First-principles data

compound	symmetry	case	theory	remark	result	experiment
Tl3ClBr2	P-3m1, No. 164	-	DFT (PBEsol)	-	cell volume per atom 34.0 Å^3/atom	-
InAgMgTe3	Cm, No. 8	-	HSE03	doubtful	hole effective mass (harmonic mean over directions) 0.622 mₑ	-
InGa2P2As	I-4m2	-	DFT (PBEsol)	-	second-order elastic constant C13 53.90 GPa; second-order elastic constant C33 112.6 GPa; second-order elastic constant C44 53.46 GPa; VRH Poisson's ratio 0.260; theoretical Vickers hardness (H_v, empirical model) 6.271 GPa; longitudinal wave velocity of the polycrystalline aggregate 5.176 km s⁻¹	-
Mg2Ca4Sb3As	Cm, No. 8	-	mBEEF	-	effective mass of electrons 0.35 mₑ	-
ZrLi2AgNaO4	Cm, No. 8	-	DFT (PBEsol)	doubtful	hole effective mass (harmonic mean over directions) 2.644 mₑ	-
ZrHfN2	P63/mmc, No. 194	-	DFT (PBEsol)	-	heat of formation -1.94 eV per atom	-
Sn3S2Se4	Cm, No. 8	-	rVV10	without LO-TO splitting	highest-frequency Γ mode without LO–TO splitting 274 cm^-1	-
ReB2-type RuB2	P63/mmc, No. 194	-1% uniaxial strain along [0001]	r²SCAN+SOC	-	cell volume per atom 8.8 Å^3/atom	unstrained RuB2 (Pmmn): volume = 8.97 Å³/atom (diffraction)
CuLu3Sb2Te2	P-4m2	-	r²SCAN+SOC	-	computed minimum direct band gap 1.161 eV	-
AlFeLa2O6	I4/m, No. 87	+3% biaxial strain in the (001) plane, other dimensions held	DFT (PBEsol)	not the ground state	⟨σ_∥⟩ (tension positive) 10.21 GPa	-
BaTiV2O8	P-3m1	-	r²SCAN+rVV10	-	cell volume per atom 15.4 Å^3/atom	-
PdNb	Pmma, No. 51	-	MACE-MPA-0 (machine-learned potential)	-	frequency of the lowest Γ-point optical mode (negative values denote imaginary frequencies) 46.48 cm^-1	-
As3AlN4	R3m	-	r2SCAN meta-GGA	-	heat of formation 0.19 eV per atom	-
RbCsH4N2	Pm, No. 6	-	MN15-L	-	computed energy gap 1.94 eV	-
HfRbCsBr4I2	Cm, No. 8	-	PET-MAD-S 1.6 (machine-learned potential)	-	maximum zone-centre vibrational frequency of the computational cell 196.9 cm^-1	-
AlGa3P4	P3m1	-	DFT (PBEsol)	-	frequency of the lowest Γ-point optical mode (negative values denote imaginary frequencies) 63.00 cm^-1	-